Calculations on NiAs-type niobium monosulfide with r2SCAN+D3(BJ)-ATM yield an atomic volume of 15.5 Å³/atom. In the lab, it shows a volume of 15.42 Å³/atom (diffraction). Calculations on CaFeIrP2 (I-4m2, tetragonal) with PET-OMat-S (machine-learned potential) yield an atomic volume of 15.4 Å³/atom. With PET-OMAD-S (machine-learned potential), we obtain for Ba6MoW3O18 (R3, rhombohedral) an atomic volume of 14.5 Å³/atom. With HSE06, we obtain for Sc6AlGaO2 (Fmmm, orthorhombic) an atomic volume of 17.0 Å³/atom. With PBEsol, we obtain for K4HfTi3S8 (R-3m, rhombohedral) an atomic volume of 20.2 Å³/atom. With PBEsol, we obtain for Hg2Zn2STe3 (Cm, monoclinic) an atomic volume of 28.7 Å³/atom. Calculations on Li4SrBi2 (R-3m, rhombohedral) with r2SCAN+rVV10 yield an atomic volume of 24.3 Å³/atom. Calculations on La3GeN (P4/mbm) with r²SCAN yield an atomic volume of 25.4 Å³/atom. With r²SCAN, we obtain for Cu4Pd2Co8NiPt (I4/mmm, tetragonal) an atomic volume of 12.0 Å³/atom. With MS-B86bl, we obtain for Zr4NiGa (P4/mcc, tetragonal) an atomic volume of 19.4 Å³/atom. Calculations on MgSbSe2I (C2/m, monoclinic) with MACE-MPA-0 (machine-learned potential) yield an atomic volume of 28.9 Å³/atom. Calculations on LaCuO3 (Pbcm) with SevenNet-0 (machine-learned potential) yield an atomic volume of 14.1 Å³/atom. When LaCuO3 (P4/mmm) is measured, the volume is 11.59 Å³/atom (diffraction). With r²SCAN, we obtain for Ta2Ni2GeSi (Pmc2_1, orthorhombic) an atomic volume of 13.6 Å³/atom. Calculations on Co6CuPd (Pmm2, orthorhombic) with PET-OMat-S (machine-learned potential) yield an atomic volume of 11.6 Å³/atom. Calculations on Nb3GeC (Cmcm, orthorhombic) with PET-OMat-S (machine-learned potential) yield an atomic volume of 15.0 Å³/atom. Calculations on AuZn (P2_13, cubic) with r2SCAN+SOC yield an atomic volume of 15.8 Å³/atom. When AuZn (Pm-3m) is measured, the volume is 16.23 Å³/atom (diffraction). Calculations on Ag4TeSe3S2 (Cm, monoclinic) with SG4 yield an atomic volume of 23.2 Å³/atom. Calculations on V4GaGeC2 (P-6m2, hexagonal) with r²SCAN yield an atomic volume of 11.8 Å³/atom. Calculations on MgCd2Y3PtCu2 (Amm2, orthorhombic) with r²SCAN yield an atomic volume of 21.3 Å³/atom. Calculations on Cu4SnPb7 (P-43m, cubic) with PET-OMat-S (machine-learned potential) yield an atomic volume of 25.5 Å³/atom. With r2SCAN+rVV10, we obtain for TaAu5 (C2/m) an atomic volume of 17.3 Å³/atom. Calculations on TiSe2O6 (P2_1/c, monoclinic) with r²SCAN yield an atomic volume of 14.1 Å³/atom. In the lab, it shows a volume of 13.75 Å³/atom (diffraction). With r2SCAN0, we obtain for KTlHgSnTe4 (I222, orthorhombic) an atomic volume of 33.8 Å³/atom. Calculations on La4Au3Cu (Pmm2, orthorhombic) with PBEsol yield an atomic volume of 26.0 Å³/atom. Calculations on Cs2CdGeS4 (I-4) with HSE06 yield an atomic volume of 31.1 Å³/atom. With PET-OMat-S (machine-learned potential), we obtain for CuCdGaS3 (Cm, monoclinic) an atomic volume of 21.2 Å³/atom. Calculations on Cs2NbI6 (Fm-3m, cubic) with r²SCAN yield an atomic volume of 44.0 Å³/atom. Calculations on Ba3Sr5Bi8O20 (Pm, monoclinic) with PBEsol yield an atomic volume of 19.7 Å³/atom. With MACE-MPA-0 (machine-learned potential), we obtain for ZrVCu2Ga4 (P4mm, tetragonal) an atomic volume of 15.7 Å³/atom. With MACE-MPA-0 (machine-learned potential), we obtain for TiNbAl4 (Pm, monoclinic) an atomic volume of 15.9 Å³/atom. With PBEsol, we obtain for Nb5CrMn4 (P4/mmm, tetragonal) an atomic volume of 14.0 Å³/atom. Calculations on Mo6Ni7 (R-3m) with PBEsol yield an atomic volume of 12.5 Å³/atom.